First-principles data

Within r2SCAN, Pb2TlRbCl6 in #146 (same cell size and shape as KTlPb2Cl6) (remark: without LO-TO splitting) is found to have a highest zone-center phonon frequency of 246 cm-1.
Within PBEsol, RuPtCuAl in F-43m (remark: without LO-TO splitting) is found to have a highest zone-center phonon frequency of 310 cm-1.
Within r2SCAN, ordered In0.5Al0.5P in #115 ((100) plane strained biaxially by +3%, remaining dimensions unchanged) (remark: without LO-TO splitting) is found to have a highest zone-center phonon frequency of 408 cm-1.
SnZn2SiAs4 in #121 (at 1.5 GPa) was studied in HSE06 (remark: without LO-TO splitting), where its highest zone-center phonon frequency equals 426 cm-1.
BaAs2 in #11 (same cell size and shape as CaAs2) was studied in r2SCAN (remark: without LO-TO splitting), where its highest zone-center phonon frequency equals 279 cm-1.
aluminum arsenide (AlAs) in #136 was studied in HSE06 (remark: without LO-TO splitting), where its highest zone-center phonon frequency equals 382 cm-1. When AlAs (zinc blende, F-43m) is measured, the highest zone-centre phonon is 363 cm⁻¹ (Raman).
Within HSE06+D3, α-platinum dioxide in #164 (remark: without LO-TO splitting) is found to have a highest zone-center phonon frequency of 611 cm-1. Experimentally, it has a highest zone-centre phonon of 560 cm⁻¹ (α, Eg, highest of Raman-active modes only, Raman scattering).
Within PET-OMat-S (machine-learned potential), Sc2InN3 in Immm (at 15 GPa) (remark: without LO-TO splitting) is found to have a highest zone-center phonon frequency of 578 cm-1.
Within PBEsol, Zn2CdBe2S5 in #160 (under biaxial strain of +1% in the (11-20) plane) (remark: without LO-TO splitting) is found to have a highest zone-center phonon frequency of 614 cm-1.
Within r2SCAN+D3(BJ), Th3S3H3IBr2 in Cm (remark: without LO-TO splitting) is found to have a highest zone-center phonon frequency of 1166 cm-1.
CoFe2 in #227 (same cell size and shape as Fe2Pd) was studied in HSE06 (remark: doubtful; without LO-TO splitting), where its highest zone-center phonon frequency equals 419 cm-1.
AlCd2NaSe3S in #8 was studied in PBEsol (remark: without LO-TO splitting), where its highest zone-center phonon frequency equals 419 cm-1.